Q: What does DFT-PBE give for trigonal ordered ZnS0.5Te0.5 (space group P3m1) (12% unlike-species pairs, P3m1 ordering)?
A: The calculated density is 4.910 g/cm3, the mean distance to the closest neighbouring atom is 2.467 Å, the unit-cell parameter a is 4.109 Å and the unit-cell parameter c is 26.87 Å.

Q: What does DFT-PBEsol give for trigonal lithium hexafluoromanganate(IV) (space group P-3m1) (biaxially strained by +1% in the (0001) plane)?
A: The max. atomic spin moment ms is 2.726 Bohr magnetons, the E(ε) − E(0) is 0.236 meV per atom and the mean in-plane stress (negative in compression) is 1.105 GPa.

Q: What does Stillinger-Weber (force field) give for trigonal Cd6S3Se2Te (space group P3m1) (biaxially strained by -1.5% in the (0001) plane)?
A: The atomic volume is 26.6 Å^3/atom.

Q: What does DFT-PBE give for orthorhombic Mn3Co3Sn2 (space group Amm2) (biaxially strained by -1% in the (001) plane)?
A: The net spin moment is 1.38 Bohr magnetons per atom.

Task: estimate the DFT (LDA) result for Pb2ZrTiO6 (space group P4mm).
Answer: directionally averaged hole effective mass (harmonic mean) 0.491 m₀

Task: estimate the LAK result for rhombohedral ScInO3 (space group R3c).
Answer: directionally averaged hole effective mass (harmonic mean) 1.998 m₀

Q: What does rev-vdW-DF2 give for orthorhombic AuBiCl4 (space group Cmmm)?
A: The average electron effective mass is 0.44 m₀.

Q: What does PET-MAD-S 1.6 (machine-learned potential) give for trigonal B2AlP2As (space group P3m1) (under uniaxial strain of -1.2% in the [0001] direction)?
A: The E(ε) − E(0) is 2.005 meV per atom and the stress along the uniaxial loading direction (positive for tension) is -3.541 GPa.

Q: What does MACE-MPA-0 (machine-learned potential) give for Fe2Co2N (space group P4/mmm)?
A: The E_form is -0.01 eV atom⁻¹.

Experimentally, Cr3PdN (Pm-3m) has a = 3.889 Å (experimental column of Table 9.1).
Task: estimate the DFT-PBEsol result for Cr3PdN (space group Pm-3m) (remark: doubtful).
Answer: calculated density 8.456 g/cm3, mean distance to the closest neighbouring atom 2.050 Å, unit-cell parameter a 3.786 Å and mean Cr-site bond distance (CN = 2) 1.893 Å

Task: estimate the DFT (LDA) result for hexagonal ordered W0.5Mo0.5Se2 (space group P-6m2).
Answer: lowest Γ-point phonon frequency excluding acoustic modes (imaginary reported as negative) 27.06 cm^-1

Q: What does PET-MAD-S 1.6 (machine-learned potential) give for monoclinic ordered Ga0.125Al0.875P (space group Pm) (under uniaxial strain of -1% in the [010] direction)?
A: The atomic volume is 20.5 Å^3/atom.